compound  space group  system  method  remark  result  experiment
AlN2STi4  P-6m2  -  r²SCAN  -  ρ_ab (phonon-limited, 300 K) 27.30 micro-ohm cm; 300 K lattice-scattering resistivity along c 72.35 micro-ohm cm; electron-phonon coupling constant λ 0.485; 300 K electron mean free path 4.582 nm  -
Cu2HgSe2SiTe2  C2  -  HSE06  -  V/N 25.4 Å3/atom  -
infinite-layer CaCuO2  -  -1% uniaxial strain parallel to [100]  SevenNet-0 (machine-learned potential)  without LO-TO splitting  top zone-centre optical mode 574 1/cm  CaCuO2 (infinite-layer, P4/mmm): highest zone-centre phonon = 573 cm⁻¹ (film, 300 K, infrared reflectivity)
Al2Ga2S3Se2Te  P1  -  GW (G₀W₀@r²SCAN)  -  theoretical minimum direct band gap 3.327 eV  -
Zn2Cd2SeTe3  Amm2  -  PET-MAD-S 1.6 (machine-learned potential)  -  G_VRH 18.39 GPa; VRH Young's modulus 48.44 GPa; Poisson's ratio ν_H in the Hill approximation 0.317; speed of sound (longitudinal, polycrystalline) 3.493 km s⁻¹; polycrystalline shear wave velocity 1.808 km s⁻¹; Debye characteristic temperature from elastic data 193.6 K  -
Al2As3In2Sb  Pmm2  -  HSE06  -  theoretical minimum direct band gap 1.020 eV  -
H4In3Te4Tl  P1  -  r²SCAN+D3(BJ)  -  V/N 29.1 Å3/atom  -
AuCd2Pd  Fmmm  -  r²SCAN+SOC  -  DOS near E_F (about ±0.4 eV) 0.332 states/eV per atom  -
AgTlSe  Pnma  -0.8% biaxial strain in the (010) plane  PBEsol  -  theoretical VBM–CBM gap 0.38 eV  -
SSc4Se3Te2  C2  -2% isotropic strain within the (010) plane  PBEsol  -  lowest optical phonon frequency at Γ (imaginary shown as negative) 20.55 1/cm  -
F6IRb  R-3  -  r²SCAN+D3(BJ)-ATM  without LO-TO splitting  top zone-centre optical mode 568 1/cm  -
Ba2Mg2OP2  I4/mmm  -  PBEsol  -  lowest optical phonon frequency at Γ (imaginary shown as negative) 74.60 1/cm  -